SrTi₂As₂O (P4/mmm)
functional: r2SCAN
bulk modulus: 77 GPa

As2Se2S (C2/m)
functional: r2SCAN+rVV10
bulk modulus: 25 GPa

Sr4RuO6 (R-3c)
functional: r2SCAN
bulk modulus: 106 GPa

intermetallic Y₂Rh₂Zn (Immm)
functional: r2SCAN
bulk modulus: 113 GPa

barium nickel oxide (Ba₃Ni₂O₆) (I4/mmm)
functional: r2SCAN
bulk modulus: 104 GPa

Li₂Cr₃SbO₈ (P6₃mc)
functional: r2SCAN+U
bulk modulus: 164 GPa

neodymium aluminum chromium oxide (Nd₈AlCr₇O₂₄) (P-1)
functional: r2SCAN+U
bulk modulus: 193 GPa

ZnNiO2 (R-3m)
functional: r2SCAN+U
bulk modulus: 202 GPa

Na₂Ba₆Si₄O₁₅ (P2₁/c)
functional: r2SCAN
bulk modulus: 82 GPa

scandium vanadium oxide (Sc₂V₂O₇) (C2/m)
functional: r2SCAN+U+rVV10
bulk modulus: 153 GPa

intermetallic ZrFe₃ (P3m1)
functional: r2SCAN
bulk modulus: 143 GPa

Ni6PtSb (Fm-3m)
functional: PBEsol
bulk modulus: 219 GPa

magnesium manganese oxide (MgMnO₃) (R-3)
functional: r2SCAN+U+rVV10
bulk modulus: 186 GPa

iron silicide (Fe₁₁Si₅) (Pm-3m)
functional: r2SCAN
bulk modulus: 230 GPa

yttrium nickel telluride (Y₅Ni₂Te₂) (Cmcm)
functional: r2SCAN
bulk modulus: 62 GPa

intermetallic NaAg₅In (I-4m2)
functional: r2SCAN
bulk modulus: 72 GPa

Cs₂Ba₂(CO₃)₃ (I2₁3)
functional: r2SCAN+rVV10
bulk modulus: 45 GPa

intermetallic La₄Zn₃Bi₈ (I-42m)
functional: r2SCAN+rVV10
bulk modulus: 55 GPa

beta-CaP₂O₆
functional: r2SCAN
bulk modulus: 57 GPa

vanadium sulfide (V₃S₄) (P6₃/m)
functional: PBEsol
bulk modulus: 100 GPa

VRhP (Pnma)
functional: r2SCAN
bulk modulus: 202 GPa

sodium silver copper telluride (NaAg₂CuTe₂) (C2/m)
functional: r2SCAN
bulk modulus: 32 GPa

intermetallic Hf₂Pd₃Zn (P4mm)
functional: r2SCAN
bulk modulus: 161 GPa

stannite Cu₂CdSnSe₄
functional: r2SCAN
bulk modulus: 60 GPa

barium calcium arsenide (Ba₂CaAs₂) (Cmcm)
functional: r2SCAN+rVV10
bulk modulus: 35 GPa

AlSiSe₃ (P-31m)
functional: r2SCAN
bulk modulus: 27 GPa

hafnium silicide (Hf₂Si) (I4/mcm)
functional: PBEsol
bulk modulus: 149 GPa

PmIr2P2 (P4/nmm)
functional: r2SCAN
bulk modulus: 197 GPa

intermetallic SrZn₅ (Pnma)
functional: r2SCAN
bulk modulus: 63 GPa

hafnium titanium carbide (Hf₂Ti₃C₄) (C2/m)
functional: r2SCAN
bulk modulus: 201 GPa

silver aluminum fluoride (Ag₄AlF₇) (C2/m)
functional: r2SCAN+rVV10
bulk modulus: 56 GPa

MoAlB MAB phase (Cmcm)
functional: r2SCAN
bulk modulus: 225 GPa
measured: bulk modulus = 232.9 GPa (layered orthorhombic MoAlB, ceramic, 300 K, resonant ultrasound spectroscopy)